- Sc2TiGaC (P4/mmm): DFT (r2SCAN) a-axis lattice constant 4.431 Å, c-axis lattice parameter 4.207 Å, density ρ 4.412 g/cm3, mean nearest-neighbour distance 2.339 Å
- SrErAu2Ga2 (P-3m1): MACE-MPA-0 (machine-learned potential) lowest Γ-point phonon frequency excluding acoustic modes (imaginary reported as negative) 56.79 cm^-1
- NbWRu6Si4 (I4/mmm), -1% uniaxial strain along [001]: hybrid DFT (HSE06) density of states within about 0.4 eV of the Fermi energy 0.346 states/eV per atom
- BaAl2B2O7 (R32): DFT (PBEsol) average volume per atom 15 Å³/atom
- BaSrTiSeS3 (P21): DFT (LDA) electron band mass 1.88 m_0
- Zr2AuZn (Pmmm): DFT (r2SCAN) average volume per atom 19 Å³/atom
- B2NP (P3m1): DFT (r2SCAN) average volume per atom 9 Å³/atom
- Mn2GaC (P63/mmc), using the Mo2GaC cell parameters: DFT (LDA) total magnetic moment per atom 1.0 μB per atom
- LiBSiS4 (I-4): DFT (LDA) ΔEf -0.8 eV atom⁻¹
- SrCuAs (P63/mmc): DFT (r2SCAN) bulk modulus K 64 GPa
- ZrTe2 (R-3m): vdW-DF-cx calculated band gap 0.0 eV
- Pt2AuCu3 (P4/mmm): DFT (PBEsol) (remark: doubtful: the average over energy may be far from the value at the Fermi level itself, and can even change the other way) density of states within about 0.2 eV of the Fermi energy 0.424 states/eV per atom
- NbMo2Se2Te4 (P3m1), (0001) biaxial strain, ε = -1.5%: HISS+SOC calculated band gap 0.0 eV
- Sr3La3P3Te2Se (Cm): DFT (r2SCAN) average ε∞ 7.628, static refractive index n(0) averaged over directions 2.762
- rock-salt GaN (Fm-3m): PET-OMAD-S (machine-learned potential) G_VRH 154.5 GPa, VRH Young's modulus 383.4 GPa, energy relative to wurtzite 430.0 meV/atom, Poisson's ratio (Hill) 0.241, polycrystalline longitudinal sound velocity 7.827 km s⁻¹, polycrystalline shear wave velocity 4.573 km s⁻¹; vs lab value: GaN (P63mc): shear modulus = 123 GPa (isotropic average of measured elastic constants), Poisson's ratio = 0.18 (single crystal, 298 K), longitudinal speed of sound = 7.8 km/s (from the single-crystal elastic constants), transverse speed of sound = 4.44 km/s (from the single-crystal elastic constants); GaN (hexagonal, P63mc): Young's modulus = 305 GPa (Voigt average of measured single-crystal stiffnesses)
- ordered Y3Al0.5Ga0.5Se2 (C2/m), (001) biaxial strain, ε = +1%: DFT (PBEsol) (remark: without LO-TO splitting) highest Γ-point phonon frequency 295 cm^-1
- ordered In0.5Ga0.5Te (P3m1), (0001) biaxial strain, ε = -2.4%: rVV10 total energy per atom referenced to zero strain 7.925 meV/atom, mean in-plane normal stress in the tension-positive convention -1.578 GPa
- Cd3STe2 (Imm2): GW (G0W0 from HSE06) calculated min. direct gap 1.722 eV
- MgSe (P42/mnm), external pressure of 1.5 GPa: hybrid DFT (HSE06) calculated band gap 3.7 eV; vs lab value: MgSe (zinc blende, F-43m) at ambient pressure: band gap = 4.05 eV (300 K)
- In2GaN2As (P3m1), shear strain of +1.5% between the [1-100] and [11-20] directions: SCAN calculated band gap 0.0 eV
- ordered AuAlS0.5Se1.5 (C2): PET-OMAD-S+D3(BJ) (machine-learned potential) bulk modulus K 53 GPa
- PdPtAgGa (I4/mmm), -2% biaxial strain in the (001) plane: hybrid DFT (HSE06) density of states within about 0.2 eV of the Fermi energy 0.200 states/eV per atom, total energy per atom referenced to zero strain 5.236 meV/atom, mean in-plane normal stress in the tension-positive convention -2.999 GPa
- Ta3NbV2N6 (P-6): SCAN+rVV10 density of states within about 0.4 eV of the Fermi energy 0.223 states/eV per atom
- ordered WSi0.75Ge1.25 (Imm2), external pressure of 10 GPa: r²SCAN+SOC density of states within about 0.4 eV of the Fermi energy 0.157 states/eV per atom